Computed values

compound  symmetry  functional  volume [Å³/atom]  experiment
dimanganese nitride  I4_1/amd  r²SCAN  12  -
Cu2 Ho2 O5  Pna2_1  r²SCAN  13  volume = 13.10 Å³/atom (diffraction)
Co1 O2 Pd2  P-3m1  r²SCAN  11  -
AuAl5Si4  Cmcm  r²SCAN  19  -
Fe3 Sc1 V1 Y1  P6_3mc  r²SCAN  16  -
Co1 Ni2 Sb4 Ti1  R-3m  r2SCAN+rVV10  19  -
Ag1 Ga4 P3 Se2  P1  r2SCAN+rVV10  22  -
YMgFe2  P63/mmc  r²SCAN  19  -
Cr1 Ga1 Ge1 S5  P1  r2SCAN+rVV10  21  -
Al2 As1 Bi1  I-42d  r2SCAN+rVV10  27  -
Cr5 La5 O14  C2/c  r2SCAN+U  12  -
Cr1 Nb1 P3  P4/nmm  r2SCAN+rVV10  15  -
Ir1 O5 Sr2  P2_1/c  r²SCAN  14  -
Ga1 Si1 Zr1  Cmcm  r²SCAN  17  -
Al1 B2 O8 V2  P2_1/c  HSE06  9  -
O5 Ti1 Zn3  P6_3/mmc  r²SCAN  12  -
lithium aluminum hydride  Pnma  r²SCAN  11  LiAlH4 (P21/c): volume = 11.47 Å³/atom (diffraction)
Co1 Rh2 Zr1  P4/mmm  PBEsol  14  -
lead aluminate  Ama2  r²SCAN  14  volume = 14.14 Å³/atom (diffraction)
As2 Ca2 Hg1 Pt1  Pmmn  r²SCAN  23  -
B1 N3 Zn3  R3m  r²SCAN  10  -
B8 Ni1  P-1  r²SCAN  8  -
Sr2PdO3  Immm  r2SCAN+rVV10  15  volume = 15.05 Å³/atom (diffraction)
Co1 Hf1 La1 Si1  Pmm2  r²SCAN  21  -
Li6 Mn2 N2 O1 S1  Pc  r²SCAN  11  -
Ti6S  Cmcm  r²SCAN  16  -
Ba2 Mo2 N4 Sn1  P-1  r²SCAN  20  -
Rh3 S2 Sc3 Si1  P-62m  r²SCAN  15  -
Al2 As4 W1  P2_1  r2SCAN+rVV10  20  -
Ba1 Mn1 O2  I-42d  r²SCAN  16  -
O7 Ti2 W1  P2_1  r2SCAN+rVV10  12  -
Mg3 N5 P1 Si1  Pna2_1  r2SCAN+rVV10  11  -